[r²SCAN] YCo3Ni2 (space group P6/mmm, No. 191): formation energy from the elements = -0.1 eV atom⁻¹
[r²SCAN] Ir2CuBe3 (space group P-3m1, No. 164): formation energy from the elements = -0.5 eV atom⁻¹
[r2SCAN+rVV10] PaAsTe (space group I4/mmm, No. 139): modulus of rigidity (G) = 50 GPa, Young modulus = 125 GPa
[HSEsol] RbLuHfO4 (space group Pmma, No. 51): computed Eg = 5.7 eV
[r²SCAN] TiMnPdAl (space group F-43m, No. 216): net magnetic moment μ = 0.0 Bohr magnetons per atom
[PBE0] alpha-FeSO4 (space group Cmcm): bandgap calculated with the PBE0 hybrid functional = 4.76 eV
[r2SCAN+D4] Ge5As4Te5 (space group R3m, No. 160): D_calc = 5.95 g/cm³, decomposition energy ΔEd (compound minus competing phases) = 51 meV atom⁻¹, DOS at EF = 0.05 per eV per atom
[HSE] lead(II) tungstate (space group Cmc2_1, No. 36): atomic volume = 14 A^3/atom [measured: PbWO4 (I41/a): volume = 14.87 Å³/atom (1 K, diffraction)]
[r²SCAN] MnWN2 (space group Pbcm): site magnetic moment (max.) = 3.86 μ_B, spontaneous magnetization = 0.00 T, energy of the lowest non-ferromagnetic order relative to the ferromagnetic state = -294 meV per magnetic atom
[r²SCAN] CoBeB2 (space group Pmc2_1, No. 26): formation energy from the elements = -0.1 eV atom⁻¹
[r²SCAN] ScB2 (space group Fd-3m): net magnetic moment μ = 0.0 Bohr magnetons per atom
[the RPA on formation and cohesion (on PBE's orbitals)] MgTiN2 (space group R-3m, No. 166): random-phase-approximation (RPA) formation energy = -1.41 eV atom⁻¹, cohesive energy in the random-phase approximation = 5.27 eV atom⁻¹
[r2SCAN+rVV10] Mn2(PO4)F (space group C2/c): atomic volume = 12 A^3/atom [measured: volume = 11.56 Å³/atom (diffraction)]
[r²SCAN] CsCuNpSe2S (space group Cmcm, No. 63): site magnetic moment (max.) = 3.03 μ_B, spontaneous magnetization = 0.21 T, energy of the lowest non-ferromagnetic order relative to the ferromagnetic state = 0.0 meV per magnetic atom
[r2SCAN+rVV10] RbCeAuSe3 (space group Cmcm, No. 63): atomic volume = 28 A^3/atom
[r2SCAN+rVV10] La3Br2 (space group P-3m1, No. 164): D_calc = 5.46 g/cm³, decomposition energy ΔEd (compound minus competing phases) = 157 meV atom⁻¹, atomisation energy per atom = 4.26 eV atom⁻¹, DOS at EF = 0.42 per eV per atom